Simulation summary

GGA-PBE gives rock salt sodium bromide in Fm$\bar{3}$m a mean atomic volume of 27.6 A^3/atom. As measured, it has a volume of 26.65 Å³/atom (305 K, diffraction).